{"formula": "HfNb3C4", "sg": "Cmmm", "xc": "DFT-PBEsol", "volume per atom [Å³/atom]": 11}
{"formula": "Mg2Hg2SeTe3", "sg": "P3m1", "xc": "DFT-r2SCAN", "density ρ [g/cc]": 5.707, "average distance from each atom to its closest neighbor [angstrom]": 2.756, "lattice parameter along the a axis [angstrom]": 4.544, "c [angstrom]": 14.83, "avg. NN distance at the Mg site (4 neighbors) [angstrom]": 2.790}
{"formula": "AgPbF6", "sg": "P-1", "xc": "MACE-MPA-0 (machine-learned potential)", "volume per atom [Å³/atom]": 17}
{"formula": "In6AsSb5", "sg": "Pmm2", "xc": "PET-MAD-S 1.6 (machine-learned potential)", "volume per atom [Å³/atom]": 34}
{"formula": "Bi2Ti4O11", "sg": "C2/m", "case": "-1% uniaxial strain along [010]", "lab value": "unstrained Bi2Ti4O11 (C2/m): volume 12.24 Å³/atom (diffraction)", "xc": "PET-OMAD-S (machine-learned potential)", "volume per atom [Å³/atom]": 12}
{"formula": "PtCu3", "sg": "Pmmm", "xc": "DFT (LDA)", "mean density of states in a window of roughly ±0.2 eV centred on EF [states/eV per atom]": 0.344, "mean Fermi speed [10⁵ m/s]": 6.821}
{"formula": "Ca2NH", "sg": "R-3m", "lab value": "Ca2NH (Fd-3m): volume 16.28 Å³/atom (293 K, diffraction)", "xc": "vdW-DF3-opt1", "volume per atom [Å³/atom]": 16}
{"formula": "BeCdSe2", "sg": "I-42d", "xc": "DFT-r2SCAN", "orientationally averaged effective hole mass (harmonic average) [m_0]": 0.410}